PrPt3B (P4mm): calculated and measured properties

Volume: calculated: PBE 16.85 Å³/atom; r2SCAN 16.56 Å³/atom | lab: 16.15 Å³/atom (diffraction)